Within SevenNet-0 (machine-learned potential), ordered V3Sn0.5Ge0.5 (Pm-3, no. 200) (+3% biaxial strain parallel to (001), zero out-of-plane strain) is found to have an energy relative to the unstrained cell of 25.04 meV/atom and a mean in-plane stress, positive in tension of 8.533 GPa. Within GGA-PBE, SnCd2F6 (Cmcm, no. 63) is found to have an electron effective mass of 1.51 m_e. Within GGA-PBEsol, AlN (Fm-3m, no. 225) is found to have a volume of 8.3 Å³/atom. Experimentally, AlN (P63mc) has a volume of 10.43 Å³/atom (diffraction). B2NSb (P-6m2, no. 187) was studied in LDA, where its formation energy equals 1.48 eV/atom. Within LDA, a sheet of BiVTe3 (on the lattice of BiSbTe3) (remark: doubtful) is found to have an electron affinity of 4.32 eV. ThPt2Si2 (P4/nmm, no. 129) (biaxial ε_∥ = -2%, (001) plane) was studied in GGA-PBEsol, where its density of states within about 0.2 eV of the Fermi level equals 0.362 states/eV per atom and its mean in-plane stress, positive in tension equals -4.587 GPa. Ti2MoN3 (Immm) was studied in MACE-MPA-0 (machine-learned potential) (remark: without LO-TO splitting), where its highest zone-center phonon equals 488 cm-1. rutile TaO2 was studied in SevenNet-l3i5 (machine-learned potential), where its volume equals 12.0 Å³/atom. Measurements on TaO2 (I41/a) find a volume of 11.31 Å³/atom (diffraction). arsenopyrite-type RuSbS ([010] axis strained uniaxially by -0.75%) was studied in GGA-PBEsol, where its lattice constant a equals 6.190 Å, its lattice constant b equals 6.062 Å, its lattice constant c equals 6.198 Å, its density equals 7.848 g/cm³, its mean distance to the nearest neighbour equals 2.400 Å and its shortest distance from Ru to its first shell of neighbours equals 2.307 Å. When unstrained RuSbS (arsenopyrite type, P21/c) is measured, the density is 7.76 g/cm³ (298 K, X-ray density). Within SCAN, a sheet of PbBi2Se4 (+1% uniaxial strain in its plane, at right angles to a shortest lattice vector) is found to have a theoretical band gap of 1.08 eV. HfZr2VO8 (Amm2, no. 38) was studied in GGA-PBEsol (remark: doubtful), where its density of states within about 0.4 eV of the Fermi level equals 0.180 states/eV per atom and its spin polarisation near the Fermi level equals 99.63 %. TaNb2WC4 (Pmm2, no. 25) (biaxial ε_∥ = +4.5%, (001) plane) was studied in MACE-MPA-0 (machine-learned potential), where its volume equals 11.9 Å³/atom. Within GGA-PBE, a sheet of SiSSe is found to have a lowest optical phonon at the zone centre (negative if imaginary) of 165.5 cm⁻¹. ScAlO3 (R3c, no. 161) (fixed GaAlO3 cell) was studied in WC, where its theoretical band gap equals 4.95 eV. Within GGA-PBEsol, a sheet of Sn2GeS6 is found to have an ionization potential of 6.69 eV. Within HSE06@PBE, Y3Au3Sb4 (I-43d) (+2.4% biaxial strain in the (001) plane, other dimensions held) is found to have a theoretical band gap of 0.94 eV. HfPtS2Se2 (Imm2, no. 44) was studied in MACE-MPA-0 (machine-learned potential), where its lowest optical phonon at the zone centre (negative if imaginary) equals 38.00 cm⁻¹. La2NiO4 (Fmmm, no. 69) (shear strain of +3% between the [110] and [001] directions) was studied in GGA-PBE, where its largest spin moment on one atom equals 1.260 μB, its energy relative to the unstrained cell equals 2.406 meV/atom and its shear stress equals 1.896 GPa. Experimentally, unstrained La2NiO4 (phase not stated) has an ordered moment of 1.68 μB (for Ni, neutron diffraction). hcp Ti ([0001] axis strained uniaxially by +0.75%) was studied in GGA-PBE (remark: without LO-TO splitting), where its highest zone-center phonon equals 174 cm-1. Within LDA, Fe5Co4Pd (P4/m, no. 83) is found to have a density of states within about 0.2 eV of the Fermi level of 1.036 states/eV per atom, a spin polarisation near the Fermi level of -69.20 % and a largest spin moment on one atom of 2.604 μB. Within r²SCAN, Sb2O3 (P-3m1, no. 164) is found to have a volume of 14.0 Å³/atom. Experimentally, Sb2O3 (Fd-3m) has a volume of 17.17 Å³/atom (diffraction). Within WC, Cd3SeTe2 (P-3m1, no. 164) is found to have a density of states within about 0.2 eV of the Fermi level of 0.417 states/eV per atom. SnZnS2 (R3m, no. 160) (biaxial ε_∥ = -2.4%, (0001) plane) was studied in rev-vdW-DF2, where its energy relative to the unstrained cell equals 10.41 meV/atom. ordered ZnSe0.5Te0.5 (P3m1, no. 156) was studied in AM05, where its formation energy equals -0.41 eV/atom. Mn2Ni4InSb (R-3m) (-0.5% biaxial strain in the (0001) plane) was studied in PET-OMat-S (machine-learned potential), where its volume equals 13.7 Å³/atom. ordered BaZr0.5Ti0.5O3 (P4/mmm, no. 123) (biaxial ε_∥ = +0.5%, (100) plane) was studied in GGA-PBEsol, where its volume equals 13.8 Å³/atom. CoCuSnBi (P3m1, no. 156) (fixed AuCuSnBi cell) was studied in WC, where its density of states within about 0.2 eV of the Fermi level equals 0.828 states/eV per atom, its mean Fermi velocity equals 3.543 10⁵ m/s and its largest spin moment on one atom equals 0.002 μB. Within PET-OMAD-S (machine-learned potential), NbW2Ge3Si3 (I4mm, no. 107) (biaxial ε_∥ = -1%, (100) plane) is found to have an energy relative to the unstrained cell of 3.482 meV/atom and a mean in-plane stress, positive in tension of -3.947 GPa. ST12 Ge was studied in HSE06@PBE, where its theoretical band gap equals 0.67 eV. CuGaOS (P3m1) was studied in MACE-MPA-0 (machine-learned potential), where its volume equals 15.5 Å³/atom. Within WC, CuBiNF (P3m1, no. 156) is found to have a hole mass (harmonic mean over directions) of 2.359 m_e, an elastic constant C11 of 94.78 GPa, an elastic constant C12 of 50.22 GPa, an elastic constant C13 of 40.19 GPa and an elastic constant C33 of 99.90 GPa. Within SevenNet-0+D3(BJ) (machine-learned potential), LiBiZr2O6 (P4/mmm, no. 123) is found to have a lowest optical phonon at the zone centre (negative if imaginary) of -247.6 cm⁻¹.